First-principles data

Task: estimate the r²SCAN result for TaW3 (Fm-3m).
Answer: mean atomic volume 16 Å^3/atom

Task: estimate the G0W0@r2SCAN (with r2SCAN's spin-orbit coupling added) result for Bi3In5O12 (Ia-3d).
Answer: computed spin-orbit-corrected G0W0 minimum direct gap 3.63 eV and computed offset of the smallest direct gap above the band gap in G0W0 with SOC 0.11 eV

Q: What does the study of adsorption in HSE06 (starting from r2SCAN's structures) give for a (021)-oriented TiCu3 surface (Pmmn)?
A: The DFT-HSE06 adsorption energy of atomic hydrogen is -0.81 eV.

Q: What does r²SCAN give for a (100)-oriented ScRh2Sn2 surface (Pmmn)?
A: The vacuum work function is 4.2 eV.

Task: estimate the r²SCAN result for a (110)-oriented SrPtSi surface (P213).
Answer: vacuum work function 2.4 eV

Task: estimate the r²SCAN result for Rb8Li8Mg7NiO16 (Cm).
Answer: bulk elastic modulus 59 GPa

Task: estimate the r2SCAN+rVV10 result for TlTaBr3Cl3 (R3m).
Answer: E_f -1.3 eV/atom

Q: What does r2SCAN+U give for MnZrO3 (R3c)?
A: The D_calc is 5.28 g/cm3 and the energy relative to competing phases is 28 meV atom⁻¹.

Q: What does the study of adsorption in BEEF-vdW (on RPBE's structures) give for a (0001)-oriented Ni2Ga3 surface (P-3m1) (slab: large)?
A: The σ_BEEF-vdW(ΔE_ads(H)) is 0.06 eV, the σ(E_ads) of CO from the BEEF-vdW ensemble is 0.15 eV and the standard deviation of E_ads(H) − E_ads(CO) over the BEEF-vdW ensemble is 0.15 eV.

In experiments on ReSi2 (I4/mmm), the formation enthalpy is -90.4 kJ/mol (tetragonal, 298 K, uncertainty 31.4 kJ/mol).
Q: What does r2SCAN+rVV10 give for ReSi2 (I4/mmm)?
A: The E_f is -0.2 eV/atom.

Q: What does the study of a defect in DD-RSH-CAM (with r2SCAN's lattice and size correction) give for a Ni-for-Zn substitution in Bi2ZnO5 (Pbca)?
A: The donor ionisation energy EC − ED calculated with DD-RSH-CAM is 1.72 eV and the depth of the deepest CTL from the closest band edge (DD-RSH-CAM functional) is 0.46 eV.

Task: estimate the r²SCAN result for Hf5Pb3B (P63/mcm).
Answer: modulus of rigidity 70 GPa and Young's modulus (Y) 174 GPa

Q: What does r²SCAN give for LaCoGe (P4/nmm)?
A: The D_calc is 7.08 g/cm3, the energy relative to competing phases is 37 meV atom⁻¹, the atomisation energy per atom is 4.78 eV/atom and the total density of states (TDOS) at EF is 0.44 per eV per atom.

Q: What does r²SCAN give for K6Si2O7 (P21/c)?
A: The net spin moment is 0.0 μ_B/atom.

Task: estimate the r²SCAN result for Lu2Te4O11 (C2/c).
Answer: E_f -2.0 eV/atom

Task: estimate the r²SCAN result for U2V2O11 (P21/c).
Answer: E_f -2.9 eV/atom

Q: What does HSE06 give for Sr3WO6 (P21/c)?
A: The computed energy band gap is 4.6 eV.

Task: estimate the HSE06+D3 result for Ga2SiTe (I-42d).
Answer: net spin moment 0.0 μ_B/atom

Task: estimate the r²SCAN result for LaMg5Pd2 (Immm).
Answer: D_calc 4.45 g/cm3, energy relative to competing phases 23 meV atom⁻¹, atomisation energy per atom 3.04 eV/atom and total density of states (TDOS) at EF 0.57 per eV per atom

Task: estimate the r²SCAN result for Sc16RhAl47 (I4/mmm).
Answer: D_calc 3.19 g/cm3, energy relative to competing phases 11 meV atom⁻¹, atomisation energy per atom 4.23 eV/atom and total density of states (TDOS) at EF 0.30 per eV per atom

Q: What does r²SCAN give for Ti2Ag (I4/mmm) (face: (0 0 1))?
A: The relative area of the {001} form in the equilibrium morphology is 20 %.

Q: What does r²SCAN give for CeCo3Cu2 (P6/mmm)?
A: The E_f is -0.1 eV/atom.

Task: estimate the r2SCAN+U+rVV10 result for the (021) face of Cu2VO3(AsO4) (Cm) (remark: may be polar).
Answer: γ_surf 0.8 J m⁻²

Measurements on K2AgVSe4 (Fddd) find a volume of 28.67 Å³/atom (diffraction).
Task: estimate the r2SCAN+rVV10 result for K2AgVSe4 (Fddd).
Answer: mean atomic volume 28 Å^3/atom

Task: estimate the HSE06 result for a neutral vacant Se site in Cu6Zn3Sn3Se4S8 (Cm) (μ_Se at the Se-rich limit).
Answer: ΔEf 1.7 eV

Task: estimate the r²SCAN result for Ca5Mg (P-62m).
Answer: elongation of the Wulff shape 1.06, flatness of the Wulff polyhedron 1, relative area of the most exposed facet family in the Wulff construction 35 %, ⟨γ⟩_Wulff 0.52 J m⁻², 5 nm particle formation energy 0.165 eV/atom and sphericity of the equilibrium crystal shape 0.95

Task: estimate the RPBE result for a (10-1)-oriented Eu2Zn2P3 surface (C2/m).
Answer: ΔE_N (RPBE) 1.04 eV

Q: What does r2SCAN+rVV10 give for CuGa3As2Se2 (P-4m2)?
A: The elongation of the Wulff shape is 1, the flatness of the Wulff polyhedron is 1.68, the relative area of the most exposed facet family in the Wulff construction is 49 %, the ⟨γ⟩_Wulff is 0.70 J m⁻², the 5 nm particle formation energy is -0.364 eV/atom and the sphericity of the equilibrium crystal shape is 0.90.

Task: estimate the r2SCAN+rVV10 result for BaPb2(CO3)2F2 (R-3m).
Answer: net spin moment 0.0 μ_B/atom

Q: What does r²SCAN give for Hf24CrGe15 (Imm2)?
A: The mean atomic volume is 19 Å^3/atom.

Q: What does r²SCAN give for Pb2Cu4CdZnS8 (P-42m)?
A: The modulus of rigidity is 22 GPa and the Young's modulus (Y) is 60 GPa.

Q: What does r2SCAN, of the electrons alone, at long wavelengths give for zircon-type TaBO4?
A: The birefringence δ is 0.005 and the refractive index (RI) is 2.187.